Calculated properties

[r2SCAN] dititanium nitride (Ti2N) in R-3m: mean atomic volume = 13 Å^3/atom [measured: Ti2N (I41/amd): volume 12.58 Å³/atom (diffraction)]
[MACE-MPA-0 (machine-learned potential)] MgZnO2 in P3m1, P3m1 chemical order, 33% hetero-pairs: mean atomic volume = 12 Å^3/atom
[PBEsol] Y2InGaO6 in P-6m2, biaxially strained by -1% in the (0001) plane: mean atomic volume = 13 Å^3/atom
[PET-OMat-S (machine-learned potential)] TaW in Cmmm, biaxially strained by +1.2% in the (001) plane: mean atomic volume = 17 Å^3/atom
[PET-OMat-S (machine-learned potential)] LaFe3Si2 in P6/mmm (remark: not the ground state): mean atomic volume = 15 Å^3/atom
[CHGNet 0.3.0 (machine-learned potential)] TaOS in Cmmm: mean atomic volume = 15 Å^3/atom
[PBEsol] K3NaCrCl6 in R-3m, external pressure of 8 GPa: mean atomic volume = 22 Å^3/atom
[PBEsol] Hf4CN2 in I-4m2, biaxially strained by -1.6% in the (100) plane: mean atomic volume = 13 Å^3/atom
[PET-OMat-S (machine-learned potential)] La2CoSnO6 in Fm-3m, external pressure of 10 GPa: mean atomic volume = 12 Å^3/atom
[PBE] Nb3FeCo8 in P63mc: mean atomic volume = 12 Å^3/atom
[PBEsol] GaAl3Sb2As2 in Pm, under uniaxial strain of +2% in the [010] direction: mean atomic volume = 26 Å^3/atom
[PET-OMat-S (machine-learned potential)] SnGe5N8 in R-3m, under uniaxial strain of -1% in the [1-100] direction: mean atomic volume = 11 Å^3/atom
[MACE-MPA-0 (machine-learned potential)] cubic K2TeCl6 in Fm-3m: mean atomic volume = 31 Å^3/atom [measured: volume 28.96 Å³/atom (diffraction)]
[PET-OMAD-S (machine-learned potential)] Cd2ZnSe3 in I-4m2: mean atomic volume = 26 Å^3/atom
[EAM (force field)] PdNi in R-3m: mean atomic volume = 13 Å^3/atom
[MACE-MPA-0 (machine-learned potential)] Fe2GaO4 in Imma, biaxially strained by -1% in the (100) plane: mean atomic volume = 11 Å^3/atom
[LDA] In3AlP4 in P3m1: mean atomic volume = 24 Å^3/atom
[rev-vdW-DF2] GeF2 in P212121, +3% uniaxial strain along [001]: mean atomic volume = 16 Å^3/atom [measured: unstrained GeF2 (P212121): volume 16.73 Å³/atom (diffraction)]
[PBEsol] TaTiRu2Co2 in Imm2, biaxially strained by -3% in the (010) plane: mean atomic volume = 13 Å^3/atom
[GFN1-xTB (tight binding)] SnSi9C2 in Cm, under uniaxial strain of -1% in the [010] direction: mean atomic volume = 18 Å^3/atom
[r2SCAN] AgCu2In in F-43m, external pressure of 2 GPa: mean atomic volume = 15 Å^3/atom
[AM05] BiRuAl2O6 in R3: mean atomic volume = 11 Å^3/atom
[SevenNet-l3i5 (machine-learned potential)] MgHgSe2 in R3m: mean atomic volume = 29 Å^3/atom
[revPBE] Li2PbSi in P63/mmc: mean atomic volume = 23 Å^3/atom